First-principles data

CaSnO3 (R3c) | PBEsol0 | calculated smallest direct gap: 5.121 eV
trigonal In5GaP5As (P3m1) | HSE06 hybrid DFT | calculated smallest direct gap: 0.929 eV
tetragonal MgTl2SiTe4 (I-42m), uniaxial [100] strain of +3% | TASK | calculated smallest direct gap: 1.720 eV
rhombohedral MgSc2GeO6 (R3) | r2SCAN meta-GGA | calculated smallest direct gap: 5.151 eV
hexagonal InGaYP3 (P63mc) | HSE12 | calculated smallest direct gap: 1.583 eV
Mg6ZnO7 (R-3m), at 4 GPa | HSE06 hybrid DFT | calculated smallest direct gap: 5.582 eV
trigonal YSc2Ga3N6 (P-3m1), with the lattice vectors of YSc2Al3N6 | RS-DDH | calculated smallest direct gap: 1.534 eV
InGaN2 (R3m) | B1WC | calculated smallest direct gap: 1.108 eV [experiment: In0.5Ga0.5N (alloy, wurtzite, P63mc): band gap 1.75 eV (film, 295 K, optical absorption)]